Ca₄Cl₅P [C2/m, #12] was studied in DFT-HSE06, where its Debye temperature from elastic constants equals 271.5 K.
8H-CSi ([1-100] axis strained uniaxially by -3%) was studied in DFT-r2SCAN, where its ε_s equals 9.8. Experiment gives unstrained CSi (phase not stated) a static permittivity of 10 (labelled high frequency).
zinc-blende BeS [F-43m] (+2% biaxial strain in the (111) plane, other dimensions held) was studied in HSE06+BSE, where its index of refraction n at a wavelength of 589 nm accounting for electron-hole attraction equals 2.492.
Within DFT-HSE06, Ba₄GaIn₅Si₂ [Imm2, #44] (remark: doubtful: the cell and its end members may not have kept one structure) is found to have a ΔH_mix relative to Ba₂Ga₃Si (P-6m2) and Ba₂In₃Si (P-6m2) of -7.902 meV per atom.
Within DFT-r2SCAN, As₃BiGa₄ [P-43m, #215] is found to have a cell volume per atom of 24.9 A^3/atom.
ZnSc2InN [P4/mmm] was studied in MACE-MPA-0 (machine-learned potential), where its bulk modulus B_0 equals 90 GPa.
GaLi₂LuS₄ [I-4, #82] was studied in DD-RSH-CAM, where its computed bandgap equals 5.16 eV.
Within DFT-r2SCAN, CaCuO2 [P4/mmm] (remark: without LO-TO splitting) is found to have a highest Γ-point phonon frequency of 601 1/cm. Experimentally, CaCuO2 (infinite-layer, P4/mmm) has a highest zone-centre phonon of 573 cm⁻¹ (film, 300 K, infrared reflectivity).
Within HISS, LiS₂Sm [R-3m, #166] (under +3.38% shear between [0001] and [11-20]) is found to have a magnetic moment of 1.25 μB/atom.
Y2NiZn [P4/mmm] was studied in DFT-HSE06 (remark: without LO-TO splitting), where its highest Γ-point phonon frequency equals 163 1/cm.
IrMnP₂Sr [I-4m2, #119] was studied in DFT (LDA) (remark: doubtful: it includes the strain energy of another functional's geometry), where its ΔH_f equals -0.90 eV per atom.
Within sX-LDA, AgZnAlS3 [Cm] (on the lattice of AgZnGaS3) is found to have a computed minimum direct band gap of 2.166 eV.
Li3Sc3Ag3Al2Ga [Imm2] was studied in SCAN (remark: doubtful: it includes the strain energy of another functional's geometry), where its ΔH_f equals -0.44 eV per atom.
CaCl₄Na₂ [Cmmm, #65] was studied in LAK, where its cell volume per atom equals 25.0 A^3/atom.
Within RPA@r2SCAN, AgMo₃ [P2/m, #10] is found to have a ΔH_f of 0.38 eV per atom.
Within AK13, InO₈SbV₂ [P2, #3] is found to have an orientationally averaged electronic relative permittivity ε_r,∞ of 3.204 and a n_∞ (orientational average) of 1.790.